{"compound": "polar Pca2₁ phase of Hf0.5Zr0.5O2 with 3.12 cat.% Ge and 3.12 cat.% Ti", "system": "0 GPa, Hf15Zr15GeTiO64 quasirandom supercell, single configuration", "method": "hybrid DFT (HSE06)", "remark": "not checked against measurements", "cell length a [angstrom]": 5.279, "b [angstrom]": 5.025, "c-axis length [angstrom]": 5.060}
{"compound": "CrB-type ZrAl", "space_group": "Cmcm", "method": "RPBE", "cell length a [angstrom]": 3.3876, "lattice constant b [angstrom]": 11.001, "unit cell dimension c [angstrom]": 4.3187, "measured": "a = 3.353, b = 10.866, c = 4.266 Å (on the paper's own axes)"}
{"compound": "zinc blende AlN with Zn on 16.7% of the cation sites and V on 8.33% of the cation sites", "system": "stress-free, one quasi-random Al36Zn8V4N48 cell", "method": "DFT (r2SCAN)", "remark": "not checked against measurements", "cell length a [angstrom]": 4.416}
{"compound": "rock salt GaN with Sc on 33.3% of the cation sites", "system": "stress-free, one quasi-random Ga32Sc16N48 cell", "method": "DFT (LDA)", "cell length a [angstrom]": 4.277}
{"compound": "filled skutterudite LaOs4P12", "space_group": "Im-3", "method": "DFT (r2SCAN)", "cell length a [angstrom]": 8.111, "measured": "a = 8.084 Å (filled skutterudite)"}
{"compound": "Sn-doped rutile TiO2 (1 Sn replacing Ti in 16 formula units)", "system": "stress-free, space group Fmmm, the ideal rutile cell's axes a ≤ b", "method": "DFT (LDA)", "remark": "not checked against measurements", "a-axis length [angstrom]": 4.565, "lattice constant b [angstrom]": 4.565, "cell length c [angstrom]": 2.936, "volume per formula unit [Å3]": 30.59, "maximum deviation from 90° of the angles between lattice vectors [deg]": 0.1}
{"compound": "noncentrosymmetric orthorhombic Pca2₁ polymorph of ZrO2", "system": "(001) growth plane, 0% biaxial strain", "method": "r2SCAN+rVV10", "remark": "not checked against measurements", "cell length a [angstrom]": 5.271, "b [angstrom]": 5.061, "c-axis length [angstrom]": 5.083}
{"compound": "rock-salt AlN co-doped with 4.17 at.% Mg and 2.08 at.% V (cation basis)", "system": "0 GPa, Al45Mg2VN48 quasirandom supercell, single configuration", "method": "DFT (r2SCAN)", "remark": "not checked against measurements", "cell length a [angstrom]": 4.053}
{"compound": "AlN in the flat-layer P6_3/mmc-type hexagonal structure (planarity imposed), cation sites 12.5% occupied by Si and 4.17% vacant for charge neutrality", "system": "0 GPa, Al40Si6N48 quasirandom supercell, single configuration", "method": "r2SCAN+rVV10", "remark": "not checked against measurements", "cell length a [angstrom]": 3.261, "c-axis length [angstrom]": 4.134}
{"compound": "hexagonal Al3Ir", "space_group": "P63/mmc", "method": "RPBE", "remark": "the lattice has imaginary phonons at 295 K in one or more functionals", "cell length a [angstrom]": 4.3211, "unit cell dimension c [angstrom]": 7.8356, "measured": "c = 7.756 Å (Na3As type)"}
{"compound": "ZrO2:Ti (Pca2₁, Ti on 6.25% of cation sites)", "system": "0 GPa, Zr30Ti2O64 quasirandom supercell, single configuration", "method": "DFT (LDA)", "remark": "not checked against measurements", "cell length a [angstrom]": 5.201, "b [angstrom]": 4.995, "c-axis length [angstrom]": 5.015}
{"compound": "Mg-substituted ZnO in the layered hexagonal phase, kept flat, with Mg at 58.3% cation-site occupancy", "system": "0 GPa, Mg28Zn20O48 quasirandom supercell, single configuration", "method": "DFT (LDA)", "remark": "not checked against measurements", "cell length a [angstrom]": 3.428, "c-axis length [angstrom]": 4.225}
{"compound": "Ca/Ge co-substituted wurtzite GaN with cation-site fractions of 16.7% Ca and 16.7% Ge", "system": "0 GPa, Ga32Ca8Ge8N48 quasirandom supercell, single configuration", "method": "DFT (LDA)", "remark": "not checked against measurements", "cell length a [angstrom]": 3.240, "c-axis length [angstrom]": 5.222}
{"compound": "polar Pca2₁ phase of ZrO2 with 3.12 cat.% Ca and 3.12 cat.% Mo", "system": "0 GPa, Zr30CaMoO64 quasirandom supercell, single configuration", "method": "r2SCAN+rVV10", "remark": "not checked against measurements", "cell length a [angstrom]": 5.277, "b [angstrom]": 5.064, "c-axis length [angstrom]": 5.089}
{"compound": "Pca2_1 ZrO2:(Gd,Ti) with 12.5% Gd and 6.25% Ti on the cation sublattice and 3.12% charge-compensating V_O on the O sublattice", "system": "0 GPa, Zr26Gd4Ti2O62 quasirandom supercell, single configuration", "method": "DFT (r2SCAN)", "remark": "not checked against measurements; the polar phase is strongly distorted", "cell length a [angstrom]": 5.256, "b [angstrom]": 5.128, "c-axis length [angstrom]": 5.134}
{"compound": "polar Pca2₁ ZrO2 with anion-site N at 3.12% and charge-compensating O vacancies at 1.56% of the O sites", "system": "(111)-oriented layer strained +2% along both in-plane axes, Zr32O61N2 cell", "method": "r2SCAN+rVV10", "remark": "not checked against measurements", "cell length a [angstrom]": 5.311, "b [angstrom]": 5.110, "c-axis length [angstrom]": 5.126}